Q: What does vdW-DF give for Ti6CoS2 [P-62m]?
A: The density of states within about 0.2 eV of the Fermi energy is 0.690 states/eV per atom.

Q: What does r²SCAN-L give for MnAl6 [Cmcm] (-0.8% uniaxial strain along [010])?
A: The density of states within about 0.4 eV of the Fermi energy is 0.328 states/eV per atom.

Q: What does PBE+U give for Rb4Mn2O5 [C2/c]?
A: The E_f is -1.69 eV per atom.

Task: estimate the optB88-vdW result for La3Pt7Pd2 [R-3m] (remark: doubtful: it includes the strain energy of another functional's geometry).
Answer: E_f -0.96 eV per atom

Task: estimate the r²SCAN result for Cd5S3Te2 [Imm2] (+1.5% biaxial strain in the (010) plane, other dimensions held).
Answer: E(ε) − E(0) 3.796 meV atom⁻¹ and average in-plane stress (tensile positive) 1.603 GPa

Task: estimate the DFT-LDA result for SrMoAsO2 [P4/mmm].
Answer: theoretical Eg 0.00 eV

Task: estimate the r²SCAN+SOC result for TaPd [P4/nmm].
Answer: density of states within about 0.2 eV of the Fermi energy 0.540 states/eV per atom

Task: estimate the r²SCAN result for HfTiO4 [Cmmm] (on the lattice of HfGeO4).
Answer: compression modulus 289 GPa
Experimentally, HfTiO4 (columbite-type (alpha-PbO2), disordered cations, Pbcn) has a bulk modulus of 147 GPa (ceramic, 300 K, high-pressure x-ray diffraction).